DFT results

r2SCAN meta-GGA run on Sr₃Sb₂O₈ in R3̄m, No. 166, biaxially strained by -2% in the (0001) plane finished: a-axis lattice constant = 5.815 Å, unit-cell parameter c = 20.52 Å, crystallographic density Dx = 5.259 g/cc, mean nearest-neighbor separation = 2.008 Å, d_min(Sb–first shell) = 1.870 Å, distance from antimony to the furthest atom in its first coordination sphere = 1.875 Å
HSE06 hybrid DFT run on PbZrO₃ (lead zirconium oxide) in Pbam, No. 55, biaxially strained by +3% in the (001) plane finished: a-axis lattice constant = 6.095 Å, cell parameter along the b axis = 12.15 Å, unit-cell parameter c = 8.062 Å, crystallographic density Dx = 7.710 g/cc, mean nearest-neighbor separation = 2.131 Å, d_min(Zr–first shell) = 2.025 Å [measured: PbZrO3 (Pbam): a = 5.888, b = 11.771, c = 8.226 Å (300 K, diffraction, on the paper's own axes); unstrained PbZrO3 (Pbam): density 8.3 g/cm³]
r2SCAN meta-GGA run on NaLiVF₆ in P312, No. 149 finished: a-axis lattice constant = 5.061 Å, unit-cell parameter c = 4.495 Å, crystallographic density Dx = 3.245 g/cc, mean nearest-neighbor separation = 1.919 Å
r2SCAN meta-GGA run on TiAgGa in P6₃/mmc, No. 194 finished: a-axis lattice constant = 4.424 Å, unit-cell parameter c = 5.774 Å, crystallographic density Dx = 7.649 g/cc, mean nearest-neighbor separation = 2.665 Å, d_min(Ag–first shell) = 2.554 Å, distance from silver to the furthest atom in its first coordination sphere = 2.934 Å
r2SCAN meta-GGA run on HfZr₅C₆ in C2/m, No. 12, biaxially strained by +1.5% in the (100) plane finished: a-axis lattice constant = 17.18 Å, cell parameter along the b axis = 3.374 Å, unit-cell parameter c = 5.842 Å, crystallographic density Dx = 7.372 g/cc, mean nearest-neighbor separation = 2.360 Å, d_min(C–first shell) = 2.351 Å
HSE06 hybrid DFT run on magnesium metagermanate ilmenite, -0.5% uniaxial strain parallel to [0001] finished: a-axis lattice constant = 4.940 Å, unit-cell parameter c = 13.67 Å, crystallographic density Dx = 4.998 g/cc, mean nearest-neighbor separation = 1.890 Å, d_min(Ge–first shell) = 1.858 Å, distance from germanium to the furthest atom in its first coordination sphere = 1.945 Å [measured: unstrained MgGeO3 (hexagonal, R-3): a = 4.94, c = 13.76 Å (single crystal); unstrained MgGeO3 (ilmenite, R-3): density 4.97 g/cm³]
r2SCAN meta-GGA run on Ir₃RuO₈ in Immm, No. 71, +2% uniaxial strain parallel to [100] finished: a-axis lattice constant = 6.423 Å, cell parameter along the b axis = 6.303 Å, unit-cell parameter c = 6.302 Å, crystallographic density Dx = 10.49 g/cc, mean nearest-neighbor separation = 1.952 Å, d_min(Ru–first shell) = 1.946 Å
r2SCAN meta-GGA run on Ca2Ni2O5 in P4/mmm finished: a-axis lattice constant = 3.668 Å, unit-cell parameter c = 7.377 Å, crystallographic density Dx = 4.643 g/cc, mean nearest-neighbor separation = 1.999 Å, d_min(Ni–first shell) = 1.854 Å, distance from nickel to the furthest atom in its first coordination sphere = 1.870 Å
r2SCAN meta-GGA run on YPd₅Se in P4/mmm, No. 123 finished: a-axis lattice constant = 4.124 Å, unit-cell parameter c = 7.138 Å, crystallographic density Dx = 9.575 g/cc, mean nearest-neighbor separation = 2.663 Å, d_min(Pd–first shell) = 2.568 Å, distance from palladium to the furthest atom in its first coordination sphere = 2.916 Å
DFT (PBEsol) run on Mn₂Co₃Pt₄Ni₃ in P2/m, No. 10, biaxially strained by +4.5% in the (001) plane finished: a-axis lattice constant = 5.488 Å, cell parameter along the b axis = 2.771 Å, unit-cell parameter c = 10.39 Å, crystallographic density Dx = 13.53 g/cc, mean nearest-neighbor separation = 2.544 Å, d_min(Ni–first shell) = 2.518 Å
r2SCAN meta-GGA run on Ta₅Mn₄Fe in P4/mmm, No. 123 finished: a-axis lattice constant = 3.049 Å, unit-cell parameter c = 15.21 Å, crystallographic density Dx = 13.86 g/cc, mean nearest-neighbor separation = 2.635 Å
DFT (PBEsol) run on Gd₂C (digadolinium carbide) in R3̄m, No. 166, -1% uniaxial strain parallel to [0001] finished: a-axis lattice constant = 3.593 Å, unit-cell parameter c = 18.10 Å, crystallographic density Dx = 8.035 g/cc, mean nearest-neighbor separation = 2.468 Å, d_min(C–first shell) = 2.468 Å, distance from carbon to the furthest atom in its first coordination sphere = 2.468 Å